| compound | space group | case | functional | remark | result | expt. |
|---|---|---|---|---|---|---|
| InGeTe3 | R-3, rhombohedral | biaxial ε∥ = -3%, (0001) plane | r²SCAN+D3(BJ) | - | cell volume per atom 30.5 Å³/atom | - |
| zircon scandium vanadate | - | ε_[001] = -3.6%, uniaxial | HSE | - | energy at which optical absorption first reaches 10 per micrometre 5.354 eV; reflectance at 589 nm 12.86 %; refractive index at 589 nm 2.118; extinction coefficient k at 589 nm 0.000; refractive index at 193 nm 2.577; extinction coefficient k at 193 nm 1.004 | - |
| Os2Sb2TeS | P-1 | -2.4% uniaxial strain along [010] | r²SCAN | - | lattice constant a 6.418 angstrom; b 6.321 angstrom; lattice parameter c 6.509 angstrom; density 10.63 g/cm3; mean nearest-neighbor separation 2.501 angstrom; distance from osmium to the closest atom in its first coordination shell 2.360 angstrom | - |
| AlCoSc2O6 | R3, rhombohedral | - | SevenNet-l3i5 (machine-learned potential) | without LO-TO splitting | maximum zone-center phonon frequency (no LO-TO splitting) 614 cm-1 | - |
| monoclinic Cu2SiS3 | Cc, monoclinic | at p = 2.5 GPa | r²SCAN0 | - | calculated Eg^dir 3.738 eV | Cu2SiS3 (Cc) at ambient pressure: band gap 2.56 eV (powder) |
| chalcopyrite magnesium silicon phosphide | - | uniaxial [100] strain of +1%, laterally clamped | HSE | - | calculated Eg^dir 2.006 eV; harmonic average of the effective mass of holes over crystal directions 0.354 m_e; 50th-percentile optical transition energy 5.596 eV; strain energy 0.814 meV/atom; applied uniaxial stress (σ > 0 for tension) 1.303 GPa | unstrained MgSiP2 (chalcopyrite, I-42d): band gap 2.03 eV |
| MoNb2TaC4 | Cm, monoclinic | [100]–[010] shear strain: +5.4% | r²SCAN+SOC | - | D(E) averaged from about 0.2 eV below to about 0.2 eV above EF 0.267 states/eV per atom | - |
| Rb2CdGeTe4 | I-42m | - | GGA-PBEsol | - | CBM effective mass 0.32 m_e | - |